Simulation summary

Within GGA-PBE, HfGe₂SiO₈ (P2) is found to have a formation energy of -2.28 eV per atom.
Pd3Au3Sb2 (R-3m) was studied in MACE-MPA-0 (machine-learned potential), where its formation energy equals -0.20 eV per atom.
Within PET-OMat-S (machine-learned potential), half-Heusler MnNiSb (F-43m) is found to have a formation energy of -0.21 eV per atom.
Within SevenNet-0 (machine-learned potential), lithium cuprate (C2/m) is found to have a formation energy of -1.27 eV per atom. In experiments on Li2CuO2 (Immm), the formation enthalpy is -780.6 kJ/mol (powder, 298 K, HCl solution calorimetry at room temperature).
GeInGa₃Te₇ (P3m1) was studied in rVV10, where its formation energy equals -0.15 eV per atom.
SnPbSeTe (R3m) was studied in r²SCAN (remark: doubtful: it includes the strain energy of another functional's geometry), where its formation energy equals -0.46 eV per atom.
Within GGA-PBEsol, zirconium silicate (F-43m) (remark: doubtful: it includes the strain energy of another functional's geometry) is found to have a formation energy of -3.00 eV per atom. In experiments on ZrSiO4 (zircon, I41/amd), the formation enthalpy is -2034.2 kJ/mol (298 K).
Sn₂CuAg (P4mm) was studied in rev-vdW-DF2, where its formation energy equals 0.07 eV per atom.
AlBaAsO₃F₂ (P-62c) was studied in revPBE (remark: doubtful: it includes the strain energy of another functional's geometry), where its formation energy equals -2.29 eV per atom.
Within PBE+D3(BJ), WSnS₄ (P-6m2) is found to have a formation energy of -0.48 eV per atom.
Within GGA-PBEsol, In₄N₃P (P3m1) is found to have a formation energy of 0.04 eV per atom.
KH₂PO₃S (Cm) was studied in SevenNet-l3i5+D3(BJ) (machine-learned potential), where its formation energy equals -1.58 eV per atom.